Compound, Space group, System, Method, Remark, Result, experiment
BiSbSTe₂, Pm, +2.25% biaxial strain in the (001) plane, GGA-PBEsol, -, length of lattice vector a 7.421 Å; unit-cell parameter b 4.290 Å; c lattice constant 10.08 Å; calculated density 6.619 g cm⁻³; avg. NN distance rNN 2.827 Å; shortest Sb–neighbor distance in the first coordination shell 2.565 Å, -
YGeSbTe4, I-4m2, -, SevenNet-0 (machine-learned potential), -, formation energy per atom -0.5 eV/atom, -
rutile TiO₂, -, +3% biaxial strain in the (100) plane, GFN1-xTB (tight binding), -, volume 10 Å³/atom, unstrained TiO2 (P42/mnm): volume 10.40 Å³/atom (diffraction)
Tl₃VSe₄, I-43m, -, GGA-PBEsol, -, length of lattice vector a 7.648 Å; calculated density 7.274 g cm⁻³; avg. NN distance rNN 2.593 Å; shortest Se–neighbor distance in the first coordination shell 2.274 Å; longest Se–X distance (X = first-shell neighbor) 2.274 Å, -
SnGeO₄, P2/c, -, B3LYP, -, theoretical VBM–CBM gap 3.8 eV, -
SnSiC2, P63mc, -1.5% uniaxial strain along [0001], GGA-PBE, -, static dielectric constant κ 12, -
VGeSi, Fdd2, -, MACE-MPA-0 (machine-learned potential), -, minimum optical phonon frequency ω_min at the Γ point (imaginary modes negative) 125.1 cm-1, -
ScInCS, P3m1, -, vdW-DF-cx, -, CBM effective mass 1.26 m_e, -
BaSrZr₂O₆, P4/mmm, -, HSE06@PBE, -, theoretical VBM–CBM gap 5.1 eV, -
WPb₂, P6₂22, -, PW91, -, D(E) averaged from about 0.2 eV below to about 0.2 eV above EF 0.688 states/eV per atom, -
BaSrRu₂O₆, Amm2, -, MACE-MPA-0 (machine-learned potential), -, isotropic shear modulus μ (Hill approximation) 63.92 GPa; Hill-averaged Young's modulus 167.1 GPa, -
LiPb₂ReO₆, Fm-3m, -, GGA-PBEsol, -, harmonic average of the effective mass of holes over crystal directions 0.446 m_e; isotropic shear modulus μ (Hill approximation) 42.19 GPa; Hill-averaged Young's modulus 112.0 GPa; C11 145.1 GPa; C12 89.72 GPa, -
HfTi₃Si₈, C222, -, LDA, -, formation energy per atom -0.6 eV/atom, -
SnGeSSe₃, Pm, +2.4% biaxial strain in the (001) plane, PET-MAD-S 1.6+D3(BJ) (machine-learned potential), -, strain energy Es 11.60 meV per atom; mean in-plane stress (negative in compression) 3.131 GPa, -
GeSi₃, P-4m2, +1.2% biaxial strain in the (100) plane, PET-OMAD-S (machine-learned potential), -, strain energy Es 3.165 meV per atom; mean in-plane stress (negative in compression) 2.039 GPa, -
InAlSb₂, P3m1, -0.75% uniaxial strain along [11-20], PET-MAD-S 1.6 (machine-learned potential), -, volume 32 Å³/atom, -
Gd₂O₂Te, I4/mmm, -, WC, -, total magnetic moment per atom 2.8 μB/atom, -
fluorite-type CoSi₂, -, -3% biaxial strain in the (001) plane, GGA-PBEsol, without LO-TO splitting, highest-frequency Γ mode without LO–TO splitting 380 cm-1, -
LiInAuSn, F-43m, -, LDA, -, D(E) averaged from about 0.2 eV below to about 0.2 eV above EF 0.467 states/eV per atom, -
Hf₃Ge₃N₈, R3, -, PET-OMat-S (machine-learned potential), -, minimum optical phonon frequency ω_min at the Γ point (imaginary modes negative) 67.08 cm-1, -
AgPbLaTeO₆, F-43m, -, GGA-PBE, doubtful: the gap is so narrow that the bands may be inverted, harmonic average of the effective mass of holes over crystal directions 0.697 m_e, -
Mo₄PtNi₃, P4/mmm, -, GGA-PBE, -, volume 14 Å³/atom, -
P, -, 2D sheet, PBE+D3, -, average two-dimensional elastic modulus E2D 53.04 N/m, -
CuZn6O7, R3m, -, GGA-PBEsol, -, theoretical VBM–CBM gap 0.0 eV, -